Compound  Symmetry  System  Method  Remark  Result  lab value
SrRaSTe  R3m, no. 160  -  DFT-r2SCAN  -  calculated smallest direct gap 2.550 eV  -
Li2ZrF6  P-31m  -  SevenNet-l3i5 (machine-learned potential)  -  volume 12 Å³ per atom  volume 11.09 Å³/atom (diffraction)
Zn7CaO8  P3m1, no. 156  +0.75% biaxial strain in the (10-10) plane  DFT-PBEsol  without LO-TO splitting  top optical phonon 540 cm⁻¹  -
Ga2SbS4  I4/m  +2.4% biaxial strain in the (001) plane  DFT-r2SCAN  -  volume 25 Å³ per atom  -
PbSnGe4  Imm2, no. 44  +2.25% shear strain between [010] and [100]  DFT-HSE06  -  density of states within about 0.2 eV of the Fermi level 0.096 states/eV per atom; energy relative to the unstrained cell 1.046 meV/atom; shear stress 0.540 GPa  -
AlGa4InN6  P3m1, no. 156  -  DFT-r2SCAN  -  lowest optical phonon at the zone centre (negative if imaginary) 64.81 cm⁻¹; mean electronic relative permittivity 5.597; long-wavelength refractive index (mean over directions) 2.366  -
CuNa2KO2  I4/mmm, no. 139  -  AM05  -  energy of formation -1.1 eV per atom  -
MnAuO2  C2/m, no. 12  -  PBEsol+SOC  not the ground state  density of states within about 0.2 eV of the Fermi level 0.152 states/eV per atom; largest spin moment on one atom 3.632 μB; largest orbital moment on one atom, in size 0.007 μB  -
RuSr2H6  Fm-3m, no. 225  +3% biaxial strain in the (001) plane, other dimensions held  DFT-PBEsol  -  calculated band gap 2.1 eV  -
HfRuN  P4/nmm  -  DFT-r2SCAN  -  resistivity times mean free path, ρλ (along c) 69.55 10⁻¹⁶ Ω m²  -
CoRhFeSi  F-43m, no. 216  -2% uniaxial strain along [001]  DFT-HSE06  -  net moment 1.5 μB per atom  -
TaAgZnIn  P4mm  on the lattice of ZrAgZnIn  HISS  -  lowest optical phonon at the zone centre (negative if imaginary) 68.57 cm⁻¹  -
Pd2TiTa  P4mm, no. 99  -  DFT-HSE06  without LO-TO splitting  top optical phonon 278 cm⁻¹  -
RhPdSrGe2  I-4m2, no. 119  on the lattice of CaPdRhGe2  DFT-PBEsol  -  resistivity times mean free path, ρλ (along c) 15.46 10⁻¹⁶ Ω m²  -
Co3Ta4  P6/mmm, no. 191  -  WC  -  density of states within about 0.2 eV of the Fermi level 0.930 states/eV per atom  -
ordered TiRh2Si0.5Ge0.5  Cmmm, no. 65  +1.5% biaxial strain in the (001) plane  DFT-PBEsol  -  longest distance from Si to its first shell of neighbours 2.814 Å; strain normal to the (001) plane -0.822 %  -
InSbS4  P2/m, no. 10  -  rVV10  -  lowest optical phonon at the zone centre (negative if imaginary) 64.17 cm⁻¹  -
InPb2O3F  P4/nmm, no. 129  -  DFT-r2SCAN  -  lowest optical phonon at the zone centre (negative if imaginary) -134.4 cm⁻¹  -
ordered InP0.4As0.6  I-4m2, no. 119  -  PET-OMat-S (machine-learned potential)  -  energy of formation -0.2 eV per atom  -
RbLi2PSeS3  Cm, no. 8  -  PET-OMat-S (machine-learned potential)  -  bulk modulus 26 GPa  -
Al4CuIr5  P4/mmm, no. 123  -  SCAN  -  density of states within about 0.2 eV of the Fermi level 0.258 states/eV per atom  -
Ga5N2As2Sb  R3m, no. 160  +1% biaxial strain in the (0001) plane  DFT-PBEsol  doubtful: differences from other cells or methods may come from unequal k-meshes, smearings or other settings  lowest optical phonon at the zone centre (negative if imaginary) 35.08 cm⁻¹  -
AlRu3Ti4  P4/mmm, no. 123  -  AM05  -  energy of formation -0.6 eV per atom  -
NaK2I3  Immm, no. 71  -  DFT-PBEsol  -  hole mass (harmonic mean over directions) 0.930 m_e; shear modulus (Hill average) 6.81 GPa; Young's modulus (Hill average) 17.47 GPa; Poisson's ratio (Hill average) 0.283; longitudinal speed of sound in a polycrystal 2.583 km/s; transverse speed of sound in a polycrystal 1.421 km/s  -